Simulation summary

Within DFT (PBE), the (11-20) surface of Si2CGe (R3m) (3.6 Å film) is found to have a surface formation energy of 0.77 J/m2.
Ti5CoIn2N2 (I4/mmm, #139) was studied in DFT (PBEsol) (remark: not the ground state), where its density of states within about 0.4 eV of the Fermi energy equals 0.976 states/eV per atom, its DOS spin polarization near EF equals -8.57 %, its ω_max(Γ) of the simulation cell equals 598.8 cm^-1 and its max. atomic spin moment ms equals 0.587 Bohr magnetons.
Within PBE0@PBE, a neutral vacancy on the O sublattice (V_O) (site 4 of 4) in ZrO2 (zirconium(IV) oxide) (C2/m, #12) (36 atoms/cell) is found to have a calculated largest gap near EF of 3.481 eV and a calculated occupied-unoccupied gap of 3.389 eV. In experiments on undoped ZrO2 (P21/c), the band gap is 5.5 eV.
Within MACE-MPA-0 (machine-learned potential), a neutral P vacancy (next to 2 Ga and 2 In) in In2Ga2AlP5 (Cm) (30-atom cell, from the pure elements) is found to have an E_f of 2.04 eV.
Ni incorporated on the Cu sublattice (Ni_Cu) in IrCuAl4 (I422, #97) (substituted fraction x = 1/4) was studied in DFT (PBE), where its unit-cell edge length a equals 6.048 Å, its unit-cell edge length c equals 5.048 Å, its average of the 10 shortest interatomic distances from the doping site equals 2.528 Å and its change in average atomic volume equals -0.423 %.
KSbSe2 (P2/c, #13) was studied in PET-OMat-S+D3(BJ) (machine-learned potential), where its lowest zone-center optical phonon frequency (negative if imaginary) equals 19.67 cm^-1.
Within DFT (PBE), Sb substituting for Mg (4-fold site) in Mg2PtO4 (Imma) (1 in 8) (remark: doubtful: it includes the strain energy of another functional's geometry) is found to have a substitution energy E_sub of 4.89 eV.
Within r2SCAN meta-GGA, a neutral vacancy on the Se sublattice (V_Se) (next to 2 Mo and 1 Ta) in a sheet of TaMoSe4 (36 atoms/cell) is found to have a work function Φ of 5.36 eV.
Na3S2O (P3, #143) was studied in PBE+D3(BJ), where its calculated band-gap energy equals 1.16 eV.
Within MACE-MPA-0+D3(BJ) (machine-learned potential), SnSiO4 (Cmmm, #65) is found to have a formation energy per atom of -2.29 eV per atom.
CSi7 (R3m, #160) was studied in DFT (PBEsol), where its unit-cell edge length a equals 3.656 Å, its unit-cell edge length c equals 36.38 Å, its mass per unit volume equals 2.468 g/cm3, its average nearest-neighbor distance equals 2.180 Å and its shortest interatomic distance equals 1.911 Å.
Within DFT (PBE), Ni3PtGeSi3 (Pm, #6) is found to have a formation energy per atom of -0.49 eV per atom.
Within DFT (PBEsol), the ZrTi2N3 (0 0 1) surface (Immm, #71) (13.8 Å thick) is found to have a surface formation energy of 3.06 J/m2.
Within PBE+D4, a 2D form of gamma-indium(II) selenide (2-layer-thick film) is found to have a conduction band minimum below the vacuum level of 4.62 eV. When InSe (layered, R3m) is measured, the electron affinity is 4.45 eV (few layers).
B27 titanium monosilicide was studied in r2SCAN meta-GGA (remark: doubtful: it includes the strain energy of another functional's geometry), where its formation energy per atom equals -0.80 eV per atom. In the lab, it shows a formation enthalpy of -159 kJ/mol.
the AgAlSSe (0 1 0) surface (Cc, #9) (4.1 Å thick) was studied in DFT (PBE), where its surface formation energy equals 0.29 J/m2.
Within vdW-DF, a sheet of SnSSe (Cm) (2 layers) is found to have a hole conductivity effective mass (directional harmonic mean) of 0.432 mₑ.
MgZnCd4O6 (C2, #5) was studied in SevenNet-0+D3(BJ) (machine-learned potential), where its bulk modulus B0 equals 107 GPa.
Within WC, a 2D form of HfSeTe is found to have a density of states within about 0.4 eV of the Fermi energy of 0.210 states/eV per atom.
Fe2Si (diiron silicide) (P-3m1, #164) was studied in DFT (PBEsol), where its volume per atom equals 10.5 Å³/atom.
Si2CSn (I-42d, #122) was studied in r2SCAN+D3(BJ), where its bulk modulus B0 equals 119 GPa.
the Ni2GeSi (0 1 0) surface (Pmc21, #26) (17.3 Å thick) was studied in DFT (PBE), where its density of states within about 0.2 eV of the Fermi energy equals 0.442 states/eV per atom.
Within r2SCAN meta-GGA, Mg2Pb (dimagnesium plumbide) (P-3m1, #164) is found to have a volume per atom of 25.2 Å³/atom. In experiments on Mg2Pb (Fm-3m), the volume is 26.38 Å³/atom (293 K, diffraction).
Ta incorporated on the Ti sublattice (Ta_Ti) in TiNbSi4 (C2, #5) (substituted fraction x = 1/5) was studied in DFT (PBEsol), where its substitution energy E_sub equals 0.97 eV.
Within vdW-DF-C09, a 2D form of NbSTe (R3m, #160) (2-layer-thick film) is found to have a calculated band-gap energy of 0.00 eV.
Within PBE+D3, Te incorporated on the I sublattice (Te_I) in Na3Cl2I (P-3m1, #164) (substituted fraction x = 1/4) (remark: doubtful: the moment doesn't fit the electron count, so bands are partly filled on this k-mesh) is found to have a calculated largest gap near EF of 1.918 eV and a calculated occupied-unoccupied gap of 0.000 eV.
Within rev-vdW-DF2, Br substituting for Se (next to 3 W) in WMo3Se2Te6 (P3m1) (1 in 6) (remark: doubtful) is found to have a total spin moment per cell of 0.138 Bohr magnetons and a max. atomic spin moment ms of 0.020 Bohr magnetons.
Within DFT (PBEsol), the NaLiAl2Se4 (1 0 0) surface (C2221, #20) (9.1 Å thick) is found to have an average nearest-neighbor distance of 2.485 Å, a geometric slab thickness excluding atomic radii of 9.145 Å and a shortest interatomic distance of 2.391 Å.
Within DFT-LDA, a 2D form of δ-gallium monoselenide (P63mc, #186) (1-layer) is found to have a conduction band minimum below the vacuum level of 3.95 eV. As measured, GaSe (phase not stated) has an electron affinity of 3.35 eV.
A 2D form of B4N3P (R-3m, #166) (3-layer-thick film) was studied in r2SCAN meta-GGA (remark: doubtful), where its conduction band minimum below the vacuum level equals 2.83 eV.
the Mn3Ir (0001) surface (P63/mmc, #194) (6.0 Å thick) was studied in DFT (PBE) (remark: doubtful), where its calculated band-gap energy equals 0.00 eV. As measured, bulk Mn3Ir (L12 (AuCu3 type), Pm-3m) has a band gap of 0 eV (metallic, no gap).
The (11-20) surface of Cd2SeTe (P3m1) (6.8 Å film) was studied in HSE06 hybrid DFT, where its valence band maximum below the vacuum level equals 6.14 eV.